Formula & Space group & Case & Functional & Remark & Result & experiment \\
\hline
SrCu2O3 & Cmmm & at 4.5 GPa & optB88-vdW & - & density of electronic states g(E) within roughly 0.2 eV on either side of the Fermi level 0.312 states/eV per atom & - \\
Sr2TiSnO6 & Pmm2 & - & optB86b-vdW & - & computed smallest direct gap 2.773 eV & - \\
BiSbS3 & Cm & - & PBEsol+D3(BJ) & - & computed smallest direct gap 0.547 eV & - \\
Si5C3Ge2 & I-4m2 & +1.6% biaxial strain in the (001) plane & PBE+D3(BJ) & - & volume 13.9 A^3/atom & - \\
AgCr2Ga3O8 & Pmna & - & r²SCAN & - & largest on-site spin moment 2.920 Bohr magnetons & - \\
wurtzite InAs & P63mc & +1.5% shear strain between [1-100] and [11-20] & LDA & without LO-TO splitting & maximum zone-center phonon frequency (no LO-TO splitting) 217 cm^-1 & InAs (P63mc): highest zone-centre phonon = 217.2 cm⁻¹ (nanostructure, 78 K, Raman scattering) \\
ordered H2Mg0.5Cd0.5O2 & - & 2D sheet, under an in-plane biaxial strain of +2% & LDA & - & conduction band minimum below the vacuum level 1.94 eV & - \\
Cs2Te3 & Cmc21 & +2.25% shear strain between [100] and [010] & PBE+D3(BJ) & - & electron band mass 0.45 m_e & - \\
ordered W0.5Mo0.5Se2 & P-6m2 & - & GFN1-xTB (tight binding) & - & volume 19.3 A^3/atom & - \\
HfTi2SiO8 & C2/m & - & mBJ & doubtful & electron band mass 1.58 m_e & - \\
rutile TiO2 & P42/mnm & - & rSCAN & doubtful: it includes the strain energy of another functional's geometry & structural energy difference relative to the Pbca form 6.62 meV/atom & - \\
CuGe3Te4 & Cmmm & at 2 GPa & PET-MAD-S 1.6 (machine-learned potential) & - & volume 24.0 A^3/atom & - \\
B4N3As & P-6m2 & - & rev-vdW-DF2 & - & electron band mass 0.07 m_e & - \\
zinc monosulfide & P63/mmc & - & rev-vdW-DF2 & doubtful: it includes the strain energy of another functional's geometry & relative energy E_rel vs. the P63mc (form 1) polymorph 299.0 meV/atom & - \\
Mg5HgS6 & P3m1 & - & r²SCAN & - & hole conductivity effective mass (directional harmonic mean) 0.548 m_e & - \\
rock-salt SrTe & Fm-3m & +2.4% uniaxial strain along [001], other dimensions held & rSCAN & - & computed smallest direct gap 2.880 eV & unstrained SrTe (Fm-3m): smallest direct gap = 3.6 eV (optical spectroscopy) \\
TiCrO3 & R32 & +3% (0001) biaxial strain & GGA-PBE & - & computed band gap 0.00 eV & - \\
Sc2InN3 & P-3m1 & +2% strain applied along the [0001] axis & CHGNet 0.3.0+D3(BJ) (machine-learned potential) & - & volume 11.7 A^3/atom & - \\
ordered Hf0.75Ti0.25O2 & P-4m2 & constrained to the Hf3ZrO8 lattice & r²SCAN & - & hole conductivity effective mass (directional harmonic mean) 1.541 m_e & - \\
Fe3Co2 & I4/mmm & +0.75% biaxial strain in the (001) plane & GGA-PBEsol & - & volume 11.1 A^3/atom & - \\
Li2CdSnS4 & Pmn21 & - & GGA-PBEsol & - & electron band mass 0.26 m_e & - \\
ZrSnAs2I2 & P2/m & +2% (100) biaxial strain & PBE+D3(BJ) & - & density of electronic states g(E) within roughly 0.2 eV on either side of the Fermi level 0.624 states/eV per atom; average in-plane stress (σxx + σyy)/2 (tensile > 0) 0.605 GPa & - \\
ordered Sn0.5Si0.5C & R3m & +2.4% (0001) biaxial strain & GW (G0W0@PBEsol) & - & computed smallest direct gap 2.902 eV & - \\
Ga4PAs2Sb & P3m1 & - & MACE-MPA-0+D3(BJ) (machine-learned potential) & - & stiffness matrix element C44 29.47 GPa; Poisson's ratio (Hill) 0.294; Vickers hardness HV from an empirical formula 5.015 GPa; longitudinal sound velocity vl (polycrystalline) 4.723 km/s; transverse elastic wave velocity in the polycrystal 2.552 km/s; elastic Debye temperature θD 295.3 K & - \\